First-principles data

We ran r²SCAN on Gd1 O48 Ti1 V15 Zn7 in P1 (remark: the magnetic order is undecided) and found that its maximum on-site magnetic moment is 6.84 Bohr magnetons, its μ0M is 0.10 T and its lowest energy among non-FM spin configurations, referenced to FM is 0.0 meV per magnetic atom.
When Hf1 N4 Ti3(0001) surface in P6_3/mmc is calculated with r²SCAN, the H adsorption energy (r2SCAN) is -0.99 eV, the S adsorption energy (r2SCAN) is -2.33 eV and the r²SCAN adsorption energy difference ΔE_H* − ΔE_S* is 1.33 eV.
We ran r2SCAN+rVV10 on wurtzite-stannite Ag2HgSnSe4 and found that its volume per atom is 27.6 A^3/atom. Measurements on Ag2HgSnSe4 (Pmn21) find a volume of 27.13 Å³/atom (diffraction).
We ran r²SCAN on RhPb in P6/mmm and found that its bulk elastic modulus is 125 GPa.
When LiNiAlBr6 in R3 is calculated with r²SCAN, the heat of formation is -1.19 eV per atom.
When Ac1 Li1 Mo6 S2 Se6 in P-1 is calculated with r2SCAN+rVV10, the shear modulus G is 44 GPa and the Young modulus is 112 GPa.
We ran rev-vdW-DF2, with faces that a learned potential relaxed and DFT didn't on lead(IV) sulfide (PbS2) in I4/mcm and found that its 5 nm particle formation energy from slabs optimized with a machine learning potential rather than DFT is -0.292 eV per atom.
When a neutral In vacancy in In2AlSb3 in I-4m2 (In-rich) is calculated with r2SCAN+rVV10, the defect formation enthalpy ΔHf is 2.60 eV.
When Co2 Ga3 Ni1 in P-3m1 is calculated with r²SCAN, the maximum on-site magnetic moment is 0.95 Bohr magnetons, the μ0M is 0.31 T, the absolute spin polarisation at the Fermi level is 17 % and the lowest energy among non-FM spin configurations, referenced to FM is 28 meV per magnetic atom.
We ran r²SCAN on Zr2InSn3 in C2 and found that its heat of formation is -0.39 eV per atom.
When the (001) surface of BaW4B4 in I-42m is calculated with r²SCAN, the workfunction is 2.28 eV.
When copper(II) nitrate (Cu(NO3)2) in P-3 is calculated with r2SCAN+U+rVV10, the volume per atom is 16.6 A^3/atom. When Cu(NO3)2 (Pmn21) is measured, the volume is 12.92 Å³/atom (diffraction).